Computed values

1. Cs2VI3F [No. 71], uniaxial strain ∥ [010]: +1%: GGA-PBEsol volume per atom 35.1 A^3/atom
2. silicon disulfide [No. 154], at 3 gigapascals: HISS volume per atom 19.9 A^3/atom; vs expt.: SiS2 (I-42d) at ambient pressure: volume 21.34 Å³/atom (diffraction)
3. Zn2InGa3O8 [R-3m]: GGA-PBEsol volume per atom 10.9 A^3/atom
4. Ti3Zn2Ga [P4/mmm], +0.75% biaxial strain in the (001) plane: r²SCAN volume per atom 15.3 A^3/atom
5. GeNb2GaSb2 [P-4m2]: mBEEF volume per atom 18.5 A^3/atom
6. hexagonal mercuric oxide, +4.5% (11-20) biaxial strain: r2SCAN+D3(BJ) volume per atom 17.1 A^3/atom; vs expt.: unstrained HgO (Imm2): volume 16.13 Å³/atom (diffraction)
7. Rb4KH5 [No. 166]: BEEF-vdW volume per atom 27.7 A^3/atom
8. AgGaAl5 [No. 123]: HISS+SOC volume per atom 17.6 A^3/atom
9. Pt3Sn2S2 [No. 166]: GGA-PBEsol volume per atom 19.8 A^3/atom
10. Zn4PbGeO8 [F-43m]: r2SCAN+rVV10 volume per atom 11.2 A^3/atom
11. YCd2AsO6 [R3]: HISS volume per atom 11.9 A^3/atom
12. 1T-HfS2 [P-3m1], +2.4% uniaxial strain along [1-100]: r2SCAN+rVV10 volume per atom 22.6 A^3/atom
13. Zr2Sn3S4Se6 [No. 156]: PET-OMat-S+D3(BJ) (machine-learned potential) volume per atom 24.1 A^3/atom
14. TaW [No. 227]: LDA volume per atom 16.1 A^3/atom
15. Be2SSe [No. 115]: r²SCAN volume per atom 15.8 A^3/atom
16. Ag3SbS2Se2 [No. 5]: r²SCAN volume per atom 25.7 A^3/atom
17. Fe2Ni3Ag [No. 123]: r²SCAN (remark: doubtful: it relaxed to a cell whose proportions differ from the given one's by over 8%) volume per atom 12.2 A^3/atom
18. NiSn [No. 194], uniaxial strain ∥ [0001]: -1.5%: r²SCAN volume per atom 16.9 A^3/atom; vs expt.: unstrained NiSn (P63/mmc): volume 18.18 Å³/atom (diffraction)
19. ZrTiSi [No. 69]: GGA-PBEsol volume per atom 16.9 A^3/atom
20. Nb3Mo3AlSn [No. 146]: r²SCAN volume per atom 16.9 A^3/atom
21. InBiSnS [No. 160]: r²SCAN volume per atom 32.4 A^3/atom
22. SrNiCuSi [P-6m2]: PET-OMat-S (machine-learned potential) volume per atom 19.2 A^3/atom
23. calcium hexafluorosilicate [No. 225]: AM05 volume per atom 15.4 A^3/atom
24. HfPdPb [No. 216]: r²SCAN volume per atom 21.9 A^3/atom